formula  space group  case  theory  remark  formation energy per atom [eV atom⁻¹]  lab value
AlGa₂InO₆  R3  -  PBE  -  -2.02  -
RuHf₃N₂  Cc  -  PBE  -  -0.94  -
InGaAsBi  Pmm2  -  WC  -  -0.05  -
ordered Ta₀.₈Nb₀.₂P  P6̄m2  -  PBEsol  -  -1.04  -
ZrHfGe₂O₈  I4̄  -  PBE  -  -2.58  -
Ge2SbGaTe5  P3m1  -  RPBE  doubtful: it includes the strain energy of another functional's geometry  -0.10  -
MoTi₃HfN₅  R3m  -  PBEsol  doubtful: it includes the strain energy of another functional's geometry  -1.81  -
Na₃SbS₃  R3c  -  PET-OMAD-S (machine-learned potential)  -  -0.88  -
ReTiSe₄  P6̄m2  -  r²SCAN  doubtful: it includes the strain energy of another functional's geometry  -0.65  -
Sn₂PbSrO₆  P4/mmm  -  PBE  -  -1.74  -
BiSbSeTe2  C2/m  C2/m order with 67% unlike pairs  PBEsol+D3(BJ)  -  -0.23  -
CoSi2  I4/mmm  -  PBEsol  -  -0.22  CoSi2 (CaF2 type, Fm-3m): formation enthalpy = -23.6 kcal/mol (298 K)
Zn₂HgO₃  R3  -  SevenNet-0+D3(BJ) (machine-learned potential)  -  -1.03  -
TiCrCN  Cm  -  revPBE  doubtful: it includes the strain energy of another functional's geometry  -0.83  -
VTaO₅  Pm  -  PBE  -  -2.49  -
IrTiSi₂  Pmc2₁  -  PBEsol  -  -0.59  -
Mo₃WSeTe₇  P3m1  -  LDA  doubtful: it includes the strain energy of another functional's geometry  -0.23  -
Li6S2HI  C2  -  optB88-vdW  doubtful: it includes the strain energy of another functional's geometry  -1.21  -
ZrSn2HfO8  I-4  -  SevenNet-0 (machine-learned potential)  -  -2.51  -
ZrSi  Cmmm  -  PBE  -  -0.57  ZrSi (FeB type, Pnma): formation enthalpy = -37 kcal/mol (298 K)
Zr₂SSe₂Te  P3m1  -  PBE+D3(BJ)  -  -1.15  -
K2PtI6  Fm-3m  -  PET-OMat-S (machine-learned potential)  -  -0.89  -
rock-salt LuS  Fm-3m  -  PBE+D3(BJ)  -  -2.07  formation enthalpy = -416.6 kJ/mol (powder, 298 K, Knudsen effusion mass spectrometry with Gibbs-Duhem integration)
Nb3AsP2  Cm  Cm order with 25% unlike pairs  r²SCAN  doubtful: it includes the strain energy of another functional's geometry  -0.96  -
SnSi₆C₇  R3m  -  PBEsol  -  -0.04  -
Sr2FeTeO6  Fm-3m  -  PBEsol  -  -2.01  -
HfZr3C2N2  Pmm2  -  PBEsol  -  -1.51  -
HfNb2TiSi4  R3m  -  PBEsol  -  -0.40  -
Sr₃P₄  Fdd2  -  r2SCAN+rVV10  doubtful: it includes the strain energy of another functional's geometry  -1.15  -
HfGeSi2S8  P3m1  -  r²SCAN  -  -0.36  -
BiNbTa₂O₁₀  Pm  -  r²SCAN  doubtful: it includes the strain energy of another functional's geometry  -2.43  -
TiVN2  Pmm2  -  r²SCAN  -  -1.45  -